Simulation summary

Within SevenNet-l3i5 (machine-learned potential), niobium molybdenum silicide (NbMoSi<sub>4</sub>) [C2/m] is found to have a compression modulus of 211 GPa.

Measurements on In2Ba2O5 (Ima2) find an optical gap of 2.94 eV (at an unstated temperature, by diffuse reflectance spectroscopy, on a polycrystal). orthorhombic In<sub>2</sub>Ba<sub>2</sub>O<sub>5</sub> (+2% biaxial strain parallel to (001), zero out-of-plane strain) was studied in r2SCAN, where its calculated band gap equals 1.29 eV.

Within LDA, the Pd-Cu compound PdCu<sub>5</sub> [P-62m] is found to have an atomic volume of 11.6 A^3/atom.

potassium zinc antimonide (KZnSb) [P4/nmm] was studied in LDA, where its compression modulus equals 31 GPa.